DFT results

| Formula | Space group | System | Theory | Remark | Result | measured |
|---|---|---|---|---|---|---|
| CrIr3 | Pm-3m | - | SevenNet-l3i5 (machine-learned potential) | - | formation energy -0.26 eV per atom | - |
| rocksalt magnesium selenide | - | - | GGA-PBEsol | - | Tr(κ_L)/3 at room temperature 12.34 W/(m K); orientation-averaged phonon thermal conductivity at room temperature for isotopically pure material 12.71 W/(m K) | - |
| TiOs2Si | Fm-3m | - | HLE17 | doubtful: the gap is so narrow that the bands may be crossed or inverted | theoretical minimum vertical band gap 0.770 eV | - |
| NiSn | P6_3/mmc | - | LDA (VWN) | - | N(E) within ~0.2 eV of E_F 0.536 states/eV per atom; Fermi velocity averaged over the Fermi surface 6.818 10⁵ m/s | - |
| Ca2Pd2Ag | C2/m | - | GGA-PBEsol | - | N(E) within ~0.4 eV of E_F 0.347 states/eV per atom; maximum zone-centre vibrational frequency of the computational cell 219.7 1/cm | - |
| ordered Ba0.5Ca1.5Zn | P4mm | - | HSE06 | - | K_0 20 GPa | - |
| pyrite-type MgSe2 | Pa-3 | - | HSE06 | doubtful: it includes the strain energy of another functional's geometry | formation energy -0.96 eV per atom | - |
| TaNb2S2Se4 | P3m1 | - | GGA-PBEsol | - | N(E) within ~0.2 eV of E_F 0.605 states/eV per atom | - |
| Mg3BN3 | P4/mmm | - | GGA-PBEsol | - | Voigt–Reuss–Hill shear modulus 50.80 GPa; Young's modulus (Voigt–Reuss–Hill average) 133.4 GPa; elastic stiffness constant C11 277.3 GPa; elastic stiffness constant C12 21.83 GPa; elastic stiffness constant C13 51.57 GPa | - |
| Z-phase TaCrN | P4/nmm | -0.75% biaxial strain in the (001) plane | GGA-PBEsol | without LO-TO splitting | maximum zone-center phonon frequency (no LO-TO splitting) 616 1/cm | - |
| MgHfN2 | R-3m | at 7.5 GPa | r²SCAN | - | atomic volume 10.7 A^3/atom | - |
| NaKTe | F-43m | - | SCAN0 | - | theoretical energy gap 3.66 eV | - |
| sphalerite (zinc sulfide) | - | -0.5% biaxial strain in the (111) plane | r²SCAN | - | strain energy per atom 0.558 meV/atom; average in-plane stress (σ_xx + σ_yy)/2 (tensile > 0) -0.804 GPa | - |
| K2TlTaSe4 | I-42m | - | GGA-PBEsol | - | atomic volume 30.7 A^3/atom | - |
| TiNb2C2 | Immm | - | PET-MAD-S 1.6 (machine-learned potential) | - | formation energy -0.77 eV per atom | - |
| rocksalt lead telluride | Fm-3m | - | r²SCAN | without LO-TO splitting | maximum zone-center phonon frequency (no LO-TO splitting) 20 1/cm | highest zone-centre phonon = 25.81 cm⁻¹ (rocksalt, single crystal, 100 K, inelastic neutron scattering) |